Simulation summary

## ZrMoN (P-62m, no. 189)
isotropic Eliashberg theory in r²SCAN results
isotropic Eliashberg T$_{c}$: 7.3 K

## Sc4ZnAl3 (R-3m)
isotropic Eliashberg theory in r²SCAN results
isotropic Eliashberg T$_{c}$: 0.0 K

## CaNiGe$_{2}$ (Cmcm, no. 63)
isotropic Eliashberg theory in r²SCAN results
isotropic Eliashberg T$_{c}$: 0.4 K

## PdGa (P2$_{1}$3, no. 198)
isotropic Eliashberg theory in r²SCAN results
isotropic Eliashberg T$_{c}$: 0.0 K

## Ag$_{3}$Cd (I4/mmm, no. 139)
isotropic Eliashberg theory in r²SCAN results
isotropic Eliashberg T$_{c}$: 0.0 K

## La$_{2}$Pt$_{4}$Al$_{3}$ (Cmce, no. 64)
isotropic Eliashberg theory in r²SCAN results
isotropic Eliashberg T$_{c}$: 2.0 K

## SrLa$_{2}$Ga$_{6}$ (P6/mmm, no. 191), spin-orbit: if heavy
isotropic Eliashberg theory in r²SCAN results
isotropic Eliashberg T$_{c}$: 0.3 K

## La$_{2}$PtGe (P2$_{1}$/m, no. 11)
isotropic Eliashberg theory in r²SCAN results
isotropic Eliashberg T$_{c}$: 0.0 K

## La$_{2}$NiZn (P2$_{1}$/m, no. 11)
isotropic Eliashberg theory in r²SCAN results
isotropic Eliashberg T$_{c}$: 1.6 K

## Pd$_{6}$Cd$_{2}$H (Fm-3m, no. 225)
isotropic Eliashberg theory in r²SCAN results
isotropic Eliashberg T$_{c}$: 0.0 K

## CaYIn (P6$_{3}$/mmc, no. 194)
isotropic Eliashberg theory in r²SCAN results
isotropic Eliashberg T$_{c}$: 0.0 K

## BaSmAl4 (F-43m)
isotropic Eliashberg theory in r²SCAN results
isotropic Eliashberg T$_{c}$: 1.1 K

## NaCl-type lanthanum monoselenide
isotropic Eliashberg theory in r²SCAN results
isotropic Eliashberg T$_{c}$: 0.6 K
experiment: superconducting temperature 1.02 K (NaCl type)

## YZrN$_{2}$ (R-3m, no. 166)
isotropic Eliashberg theory in r²SCAN results
isotropic Eliashberg T$_{c}$: 1.9 K

## YCoAl2 (Cmcm)
isotropic Eliashberg theory in r²SCAN results
isotropic Eliashberg T$_{c}$: 0.7 K

## LiTi$_{2}$S$_{4}$ (C2/m, no. 12)
isotropic Eliashberg theory in r²SCAN results
isotropic Eliashberg T$_{c}$: 0.4 K

## rock-salt ScS (Fm-3m)
isotropic Eliashberg theory in PBEsol results
isotropic Eliashberg T$_{c}$: 5.7 K
experiment: superconducting temperature 4.8 K (by specific heat, on a polycrystal)

## SrPd$_{4}$P$_{2}$ (P4$_{2}$/mnm, no. 136)
isotropic Eliashberg theory in r²SCAN results
isotropic Eliashberg T$_{c}$: 0.5 K

## Mo2C (P-31m)
isotropic Eliashberg theory in r²SCAN results
isotropic Eliashberg T$_{c}$: 15.2 K
experiment: Mo2C (Pbcn): superconducting temperature 3.2 K (by magnetisation measurements, on a powder)

## Ti3ZnO (Cmcm)
isotropic Eliashberg theory in r²SCAN results
isotropic Eliashberg T$_{c}$: 0.6 K

## ZrAsSe (P4/nmm, no. 129), spin-orbit: if heavy
isotropic Eliashberg theory in r²SCAN results
isotropic Eliashberg T$_{c}$: 1.7 K

## MgCu$_{4}$In (F-43m, no. 216)
isotropic Eliashberg theory in r²SCAN results
isotropic Eliashberg T$_{c}$: 0.1 K

## AcPd$_{2}$Si$_{2}$ (C2/c, no. 15)
isotropic Eliashberg theory in PBEsol results
isotropic Eliashberg T$_{c}$: 0.8 K

## ScZr2N3 (Immm)
isotropic Eliashberg theory in r²SCAN results
isotropic Eliashberg T$_{c}$: 3.0 K